First-principles data

compound  space group  case  theory  remark  result  expt.
geikielite (MgTiO3)  R-3  -  PBEsol+U  doubtful  conduction-band effective mass 3.48 m_e  -
CoRu  R-3m  -  DFT (PBEsol)  not the ground state; doubtful  average DOS within approximately ±0.2 eV of the Fermi level 1.380 states/eV per atom; spin polarization near the Fermi level -8.43 %  -
MoSeTe  -  2D sheet, +4.8% biaxial strain in its plane  r2SCAN meta-GGA  -  strain energy per atom 55.73 meV atom⁻¹; avg. in-plane σ_2D (tension > 0) 4.993 N/m  -
Sr2NiMoO6  I4/m  +3% uniaxial strain along [100], other dimensions held  DFT (PBEsol)  -  maximum site-projected spin moment 1.552 μB  Sr2NiMoO6 (I4/m): ordered moment 1.88 μB (for Ni, at 20 K, by neutron diffraction, on a powder)